Q: What does GFN1-xTB (tight binding) give for Al1 Ga2 In2 P5 [C222, No. 21]?
A: The cell volume per atom is 23.5 Å³/atom.

Experiment gives Hf3N4 (I-43d) a volume of 10.75 Å³/atom (diffraction).
Q: What does PBEsol give for spinel hafnium(IV) nitride?
A: The cell volume per atom is 13.0 Å³/atom.

Q: What does SevenNet-0+D3(BJ) (machine-learned potential) give for B2 N1 P1 [Cm, No. 8] (under uniaxial strain of +1.2% in the [001] direction)?
A: The cell volume per atom is 9.2 Å³/atom.

Measurements on unstrained HfO2 (P21/c) find a volume of 11.53 Å³/atom (diffraction).
Task: estimate the PBE result for orthorhombic-II hafnium oxide ((100) biaxial strain, ε = -0.75%).
Answer: cell volume per atom 9.9 Å³/atom